{"compound": "AuInO₂", "space_group": "R-3m, No. 166", "method": "LDA+U", "cell volume per atom [A^3/atom]": 14}
{"compound": "GeSi2", "space_group": "I41/amd", "system": "at 0.5 GPa", "method": "PET-MAD-S 1.6 (machine-learned potential)", "cell volume per atom [A^3/atom]": 21}
{"compound": "HfTiVN3", "space_group": "Imm2", "method": "hybrid DFT (HSE06)", "cell volume per atom [A^3/atom]": 10}
{"compound": "ZrSeTe", "space_group": "P6₃mc, No. 186", "method": "BEEF-vdW", "cell volume per atom [A^3/atom]": 31}
{"compound": "Sr2SiF8", "space_group": "C2/m", "system": "+1% uniaxial strain along [001]", "method": "hybrid DFT (HSE06)", "cell volume per atom [A^3/atom]": 14}
{"compound": "RbKSe₆At₂", "space_group": "R3, No. 146", "method": "DFT (r2SCAN)", "cell volume per atom [A^3/atom]": 46}
{"compound": "Fr₂NaGaF₆", "space_group": "Fm-3m, No. 225", "method": "PET-MAD-S 1.6 (machine-learned potential)", "cell volume per atom [A^3/atom]": 18}
{"compound": "Ba₂Au₄ZnGaIn₂", "space_group": "C222, No. 21", "method": "optB88-vdW", "remark": "doubtful: it relaxed to a cell whose proportions differ from the given one's by over 8%", "cell volume per atom [A^3/atom]": 26}
{"compound": "CuAu-ordered AlGaN2", "space_group": "P-4m2", "method": "DFT (PBEsol)", "cell volume per atom [A^3/atom]": 11}
{"compound": "GaAlP2", "space_group": "P-4m2", "method": "DFT (PBEsol)", "cell volume per atom [A^3/atom]": 20}
{"compound": "Na₃HgF₆", "space_group": "R3, No. 146", "system": "at 12 GPa", "method": "optPBE-vdW", "cell volume per atom [A^3/atom]": 12}
{"compound": "CaPtCu2", "space_group": "R3m", "method": "PET-OMat-S (machine-learned potential)", "cell volume per atom [A^3/atom]": 19}
{"compound": "SrHg₂Mg₂", "space_group": "I4/mmm, No. 139", "method": "MS-PBEl", "cell volume per atom [A^3/atom]": 27}
{"compound": "NbAlCo₄", "space_group": "F-43m, No. 216", "method": "DFT (PBEsol)", "cell volume per atom [A^3/atom]": 12}
{"compound": "Cs2RuZnC6N6", "space_group": "Fm-3m", "method": "DFT (r2SCAN)", "cell volume per atom [A^3/atom]": 19}
{"compound": "MnPbO₃", "space_group": "R-3, No. 148", "method": "MACE-MPA-0 (machine-learned potential)", "cell volume per atom [A^3/atom]": 17}
{"compound": "Hf3Pt2Au", "space_group": "P4/mmm", "method": "DFT (r2SCAN)", "remark": "doubtful", "cell volume per atom [A^3/atom]": 19}
{"compound": "Al₂Se₂Te", "space_group": "I4₁md, No. 109", "system": "-3% uniaxial strain along [100]", "method": "DFT (PBEsol)", "cell volume per atom [A^3/atom]": 27}
{"compound": "W₅Ag", "space_group": "Cmmm, No. 65", "method": "hybrid DFT (HSE06)", "cell volume per atom [A^3/atom]": 16}
{"compound": "Ti3InO", "space_group": "Pm-3m", "method": "hybrid DFT (HSE06)", "cell volume per atom [A^3/atom]": 15}
{"compound": "manganese(II) sulfide", "space_group": "Cmc2₁, No. 36", "method": "DFT (PBEsol)", "cell volume per atom [A^3/atom]": 19, "experiment": "MnS (F-43m): volume 21.95 Å³/atom (diffraction)"}
{"compound": "CoNiAgIr", "space_group": "Pmm2, No. 25", "system": "-1% uniaxial strain along [010]", "method": "MS-PBEl", "cell volume per atom [A^3/atom]": 14}
{"compound": "ZrIn₆", "space_group": "Fm-3m, No. 225", "method": "AM05", "cell volume per atom [A^3/atom]": 25}
{"compound": "HgCd₃Te₄", "space_group": "I-42m, No. 121", "method": "DFT-LDA", "cell volume per atom [A^3/atom]": 33}